First-principles data

crystal, space group, system, functional, remark, result, experiment
ScIn₂Al, P4/mmm, -, HSE12s, -, calculated energy band gap 0.00 eV, -
Rh₂ZnAl, P4/mmm, -, hybrid DFT (HSE06), -, E_form -1.02 eV/atom, -
CaAg₂GeSi, I4mm, -, DFT (r2SCAN), -, calculated energy band gap 0.00 eV, -
SrCaOTe, P6₃mc, -, DFT (r2SCAN), -, "wavenumber of the lowest-lying optical phonon at the Brillouin zone centre (negative if imaginary) 47.36 cm⁻¹; relative permittivity εr (electronic contribution, averaged over directions) 4.314; static refractive index n(0) averaged over directions 2.077", -
Hf₂CdC, R3m, -, DFT (r2SCAN), -, wavenumber of the lowest-lying optical phonon at the Brillouin zone centre (negative if imaginary) 70.48 cm⁻¹, -
Ir3In2Al, P4/mmm, +1.2% biaxial strain in the (001) plane, hybrid DFT (HSE06), -, volume per atom 15.7 Å³ per atom, -
In₇PAs₆, R3m, uniaxial strain ε = -2% along [11-20], SevenNet-0+D3(BJ) (machine-learned potential), -, volume per atom 27.7 Å³ per atom, -
Pb₅SeTe₄, C2/m, biaxially strained by +2% in the (010) plane, hybrid DFT (HSE06), -, calculated energy band gap 0.96 eV, -
Ag₂CdGeSeTe₃, Cm, uniaxial strain ε = +2% along [100], vdW-DF-C09, -, elastic strain energy 1.213 meV per atom; axial stress under uniaxial loading (tensile positive) 0.620 GPa, -
Pt₂AuCu, P4/mmm, -, PET-OMat-S (machine-learned potential), -, shear modulus (VRH average) 37.69 GPa; aggregate Young's modulus Y (VRH) 105.5 GPa; c11 203.3 GPa; c12 171.1 GPa; c13 153.4 GPa; c33 219.9 GPa, -
FeNi₅, P-6m2, -, DFT-PBEsol, -, wavenumber of the lowest-lying optical phonon at the Brillouin zone centre (negative if imaginary) 71.16 cm⁻¹, -
BaSrAuAs, F-43m, using the BaSrAuSb cell parameters, PBEsol+D3(BJ), -, calculated energy band gap 0.47 eV, -
Se₂F, C2/m, -, r2SCAN+D3(BJ), -, volume per atom 18.8 Å³ per atom, -
LaAlCl₆, Fm-3m, -, DFT (r2SCAN), doubtful, mh* (harmonic average over directions) 1.853 m_e, -
Zn₆S₅Te, Cm, -, DFT (r2SCAN), -, volume per atom 21.0 Å³ per atom, -
chalcopyrite AgAlSe2, I-42d, -, DFT (LDA), -, volume per atom 23.3 Å³ per atom, volume = 23.83 Å³/atom (diffraction)